DFT results

According to PBE, Ti6PtPd (space group No. 123) has a N(E) within ~0.2 eV of EF of 1.732 states/eV per atom.
At the r2SCAN level, AuCuNiSn (space group Pmn21) shows a N(E) within ~0.2 eV of EF of 0.425 states/eV per atom.
According to r2SCAN, SrAl2Si2 (space group No. 164) has a N(E) within ~0.2 eV of EF of 0.087 states/eV per atom and a m.p. of 1284 K. When it is measured, the melting point is 1293 K (thermal analysis).
At the r2SCAN level, Bi-I (-1.5% biaxial strain in the (0001) plane, other dimensions held) shows a N(E) within ~0.2 eV of EF of 0.078 states/eV per atom, an energy difference ΔE with respect to the unstrained lattice of 5.180 meV per atom and a ⟨σ∥⟩ (tension positive) of -1.523 GPa.
At the r2SCAN level, Heusler Ni2MnIn shows a N(E) within ~0.2 eV of EF of 0.688 states/eV per atom, an avg. Fermi velocity vF of 4.602 10⁵ m/s, a near-EF spin polarization of -48.84 % and a maximum atom-resolved spin moment of 3.724 μB. Experimentally, Ni2MnIn (Fm-3m) has an ordered moment of 3.7 μB (for Mn, 15 K, XMCD).
At the revPBE level, TiMoCr2 (space group No. 225) shows a N(E) within ~0.2 eV of EF of 1.039 states/eV per atom and an avg. Fermi velocity vF of 4.081 10⁵ m/s.
At the PBE level, Pt2PdTiSi4 (space group No. 6) (on the lattice of Pt2PdNiSi4) shows a N(E) within ~0.2 eV of EF of 0.537 states/eV per atom.
At the revPBE level, Ag3Ni3Sn2 (space group No. 99) shows a N(E) within ~0.2 eV of EF of 0.620 states/eV per atom.
According to r2SCAN, PtCu2Al3 (space group Fmm2) (at 3 GPa) has a N(E) within ~0.2 eV of EF of 0.323 states/eV per atom.
According to LDA, Sc3RuIr2P3 (space group No. 38) (+2% biaxial strain in the (010) plane, other dimensions held) has a N(E) within ~0.2 eV of EF of 0.519 states/eV per atom, an energy difference ΔE with respect to the unstrained lattice of 16.82 meV per atom and a ⟨σ∥⟩ (tension positive) of 8.768 GPa.
According to PBE+D3(BJ), WHfSe2Te2 (space group P-6m2) (-2% uniaxial strain along [11-20]) has a N(E) within ~0.2 eV of EF of 0.538 states/eV per atom, an energy difference ΔE with respect to the unstrained lattice of 1.630 meV per atom and a longitudinal stress in uniaxial tension (+) or compression (−) of -1.280 GPa.
According to PBE, In2AsSb (space group P4/mmm) has a N(E) within ~0.2 eV of EF of 0.585 states/eV per atom and an avg. Fermi velocity vF of 7.866 10⁵ m/s.
At the LDA level, DyY (space group No. 187) (+1.6% uniaxial strain along [0001]) shows a N(E) within ~0.2 eV of EF of 5.915 states/eV per atom, an avg. Fermi velocity vF of 0.763 10⁵ m/s, a near-EF spin polarization of -72.60 %, a maximum atom-resolved spin moment of 4.601 μB, an energy difference ΔE with respect to the unstrained lattice of 1.750 meV per atom and a longitudinal stress in uniaxial tension (+) or compression (−) of 1.110 GPa.
At the TPSS level, TaNbN2 (space group P-6m2) (remark: doubtful) shows a N(E) within ~0.2 eV of EF of 0.060 states/eV per atom.
At the LDA level, RuNbN2 (space group No. 141) shows a N(E) within ~0.2 eV of EF of 0.625 states/eV per atom.
According to PBE, SiSn (space group P63/mmc) has a N(E) within ~0.2 eV of EF of 0.540 states/eV per atom, an avg. Fermi velocity vF of 10.30 10⁵ m/s, a Hill-averaged shear modulus GH of 22.63 GPa, a VRH-averaged elastic modulus E of 60.16 GPa, an elastic stiffness constant C11 of 76.12 GPa and an elastic stiffness constant C12 of 39.26 GPa.
According to rSCAN, TaReSe4 (space group P-6m2) (at 0.5 GPa) has a N(E) within ~0.2 eV of EF of 0.720 states/eV per atom.
According to vdW-DF2, TiSiP2I2 (space group No. 6) (at 0.5 GPa) has a N(E) within ~0.2 eV of EF of 0.288 states/eV per atom.
At the r2SCAN level, Ni3PdGeSi3 (space group Pm) (on the lattice of Pt3PdGeSi3) shows a N(E) within ~0.2 eV of EF of 0.299 states/eV per atom.
At the r2SCAN level, ZrVS4 (space group P-3m1) (+1% biaxial strain in the (0001) plane) (remark: doubtful) shows a N(E) within ~0.2 eV of EF of 0.303 states/eV per atom and a near-EF spin polarization of 85.44 %.
At the PBE+D3(BJ) level, InSbS3 (space group No. 12) (remark: doubtful) shows a N(E) within ~0.2 eV of EF of 0.174 states/eV per atom.
According to LDA, TiMoS4 (space group P2/m) (+3% biaxial strain in the (001) plane) has a N(E) within ~0.2 eV of EF of 0.641 states/eV per atom, an energy difference ΔE with respect to the unstrained lattice of 19.01 meV per atom and a ⟨σ∥⟩ (tension positive) of 5.366 GPa.
According to RPBE, CoPtAl2 (space group No. 123) (+2% biaxial strain in the (001) plane, other dimensions held) has a N(E) within ~0.2 eV of EF of 0.322 states/eV per atom, an avg. Fermi velocity vF of 6.984 10⁵ m/s, a near-EF spin polarization of 28.84 % and a maximum atom-resolved spin moment of 0.792 μB.
At the PBEsol level, a nanosheet of FeI2 (+2% biaxial strain in its plane) (remark: not the ground state) shows a N(E) within ~0.2 eV of EF of 1.085 states/eV per atom, a near-EF spin polarization of -99.67 %, a maximum atom-resolved spin moment of 3.288 μB, an energy difference ΔE with respect to the unstrained lattice of 4.581 meV per atom and a mean in-plane 2D stress (positive = tensile) of 0.868 N/m.